How well do first-principles methods describe NpOS (P4/nmm)?

Volume. Calculations give 16 Å³/atom with MACE-MPA-0 (machine-learned potential), 15.4 Å³/atom with DFT (PBEsol) and 16.36 Å³/atom with r2SCAN meta-GGA. Experiment gives 16.08 Å³/atom (100 K, diffraction) and 16.23 Å³/atom (diffraction).

Lattice constant c. Calculations give 6.599 Å with DFT (PBEsol). In the lab it is 6.65 Å (tetragonal) and 6.641 Å (tetragonal).

Lattice constant a. Calculations give 3.742 Å with DFT (PBEsol). In the lab it is 3.82 Å (PbFCl type).

Density. Calculations give 10.25 g/cm³ with DFT (PBEsol) and 9.65 g/cm³ with r2SCAN meta-GGA. In the lab it is 9.71 g/cm³ (tetragonal).